Task: estimate the HSE06 result for CrHf2N [#71] (remark: doubtful: it relaxed to a cell whose proportions differ from the given one's by over 8%; without LO-TO splitting).
Answer: highest Γ-point phonon frequency 704 cm-1

Task: estimate the PET-MAD-S 1.6 (machine-learned potential) result for Hg3SSe2 [P31m] (remark: without LO-TO splitting).
Answer: highest Γ-point phonon frequency 247 cm-1

Task: estimate the r2SCAN result for F5InSn [#71] (+1.5% (001) biaxial strain) (remark: without LO-TO splitting).
Answer: highest Γ-point phonon frequency 575 cm-1

Q: What does B3LYP give for InO8Sc3Sr2 [#8] (+2.25% (100) biaxial strain) (remark: without LO-TO splitting)?
A: The highest Γ-point phonon frequency is 618 cm-1.

Task: estimate the PBEsol result for Cd3Mg3O8Zn2 [#99] (remark: without LO-TO splitting).
Answer: highest Γ-point phonon frequency 613 cm-1

Q: What does PBEsol give for As4GaIn4P [#160] (+1.5% (0001) biaxial strain) (remark: without LO-TO splitting)?
A: The highest Γ-point phonon frequency is 334 cm-1.

Task: estimate the r²SCAN+D3(BJ) result for S3SiTl [#162] (remark: without LO-TO splitting).
Answer: highest Γ-point phonon frequency 536 cm-1

Task: estimate the PBEsol result for RaNiBr6 [R-3m] (remark: without LO-TO splitting).
Answer: highest Γ-point phonon frequency 257 cm-1

Q: What does LDA give for CsLi2Sb [R-3m] (remark: without LO-TO splitting)?
A: The highest Γ-point phonon frequency is 411 cm-1.

Q: What does PBEsol give for MgCd2Zn2S5 [Imm2] (remark: without LO-TO splitting)?
A: The highest Γ-point phonon frequency is 384 cm-1.

Task: estimate the PBEsol result for Hg4Se2Te5Zn3 [#160] (+1.6% (11-20) biaxial strain) (remark: without LO-TO splitting).
Answer: highest Γ-point phonon frequency 205 cm-1

Q: What does r2SCAN give for alpha-quartz O2Si (remark: without LO-TO splitting)?
A: The highest Γ-point phonon frequency is 1166 cm-1.
Experimentally, it has a highest zone-centre phonon of 1157 cm⁻¹ (1.5 K, infrared reflectivity fit).